First-principles data

Pd2As (No. 157), neutral palladium vacancy (VPd) (11-fold site), 27-atom cell by revTPSS → mean density of states in a window of roughly ±0.4 eV centred on E_F 0.510 states/eV per atom
AlGa2P2Sb (No. 44), neutral interstitial phosphorus (P_i), under -2.25% of biaxial strain in the (001) plane ({001} on the underlying tetragonal axes), 30-atom cell, from the pure elements by PW91 (remark: doubtful: it includes the strain energy of another functional's geometry) → defect formation energy 3.0 eV
(001)-oriented Pb2P2S7 surface (No. 5), 14.6 Å film by HSE06@PBE → electron affinity χ 3.8 eV
(010)-oriented Zn2Cd2Se3Te surface (No. 8), 10.5 Å film by PBE+D3 (remark: doubtful: it includes the strain energy of another functional's geometry) → E_surf 0.4 J m⁻²
zinc-blende GaN (F-43m), Se substituting for N, 1 in 16 by r2SCAN+D3(BJ) (remark: doubtful: it includes the strain energy of another functional's geometry) → energy of substitution 3.1 eV
Ni2YB2C (No. 69) by AM05 → calculated band-gap energy 0.0 eV [experiment: Ni2YB2C (I4/mmm): band gap 0 eV (a metal, no gap)]
GaZr2 (No. 140) by DFT (PBE) (remark: doubtful: it includes the strain energy of another functional's geometry) → ΔH_f -0.5 eV/atom [experiment: formation enthalpy -160.2 kJ/mol (powder, high-temperature direct synthesis calorimetry)]
Al4TeSeS2, sheet by PBEsol+D3(BJ) (remark: doubtful: it includes the strain energy of another functional's geometry) → ΔH_f -0.5 eV/atom
(10-10)-oriented h-MgO surface, 12.2 Å film by rSCAN → E_vac − E_VBM 5.6 eV [experiment: MgO (Fm-3m): ionisation energy 9.1 eV (UPS)]
wurtzite MgSe (P63mc), (11-20) surface, 4.2 Å film by DFT (PBEsol) → mean NN distance 2.504 Å, film thickness (nucleus to nucleus) 2.450 Å, minimum distance between any two atoms 2.504 Å
α-PtO2 (P-3m1) by SevenNet-0+D3(BJ) (machine-learned potential) → cell volume per atom 12 Å³ per atom
(100)-oriented Hg4MgTe5 surface (No. 119), 9.2 Å film by PET-OMAD-S (machine-learned potential) → E_surf 0.2 J m⁻²
TiCaB4C4 (No. 83), neutral boron antisite on the carbon site (BC), 40-atom cell by DFT (PBEsol) → average nearest-neighbor outward relaxation at the defect site 0.063 Å, largest displacement of a host atom 0.133 Å
VInO3 (No. 62) by DFT (PBEsol) → cell volume per atom 11 Å³ per atom
SbVSe4 (No. 187), tungsten-for-vanadium substitution (W_V), under +2% of biaxial strain in the (0001) plane (on the ordered crystal's own axes), 1 in 4 by rev-vdW-DF2 → mean density of states in a window of roughly ±0.4 eV centred on E_F 0.590 states/eV per atom, spin polarisation near the Fermi level -11.30 %, largest single-site spin moment (m_max) 0.670 μ_B
SnGe (F-43m), (110) surface, 4.3 Å film, hydrogen-capped by vdW-DF-cx → E_vac − E_VBM 5.0 eV
ZnSe, (10-10) film, about 10 Å thick by PBE+D3(BJ) → electron affinity χ 4.1 eV
rutile SnO2 (P42/mnm), neutral O vacancy, 24-atom cell, Sn-rich by PET-OMAD-S (machine-learned potential) → defect formation energy 1.6 eV
Al4Sb3As (P-43m) by GW (G₀W₀@PBE) → calculated band-gap energy 1.3 eV
(100)-oriented PdCo3 surface (No. 44), 6.4 Å film by DFT (PBE) → mean density of states in a window of roughly ±0.2 eV centred on E_F 1.208 states/eV per atom, spin polarisation near the Fermi level -73.52 %, largest single-site spin moment (m_max) 2.026 μ_B
monoclinic GaInO3 (No. 12), tin-for-gallium substitution (SnGa), 1 in 6 by MACE-MPA-0 (machine-learned potential) → energy of substitution 1.6 eV
SnGeO4 (No. 3) by r2SCAN+D3(BJ) (remark: doubtful: it includes the strain energy of another functional's geometry) → ΔH_f -1.6 eV/atom
willemite-II Si3N4, neutral nitrogen vacancy (VN), 28-atom cell, N-rich by PET-OMat-S (machine-learned potential) → defect formation energy 4.5 eV
TiO2 (anatase), fluorine-for-oxygen substitution (FO), under +2.4% of biaxial strain in the (001) plane, 1 in 20 by BLYP → calculated maximum gap around the Fermi energy 2.087 eV, calculated highest occupied to lowest unoccupied eigenvalue gap 0.000 eV [experiment: undoped TiO2 (anatase, I41/amd): band gap 3.18 eV]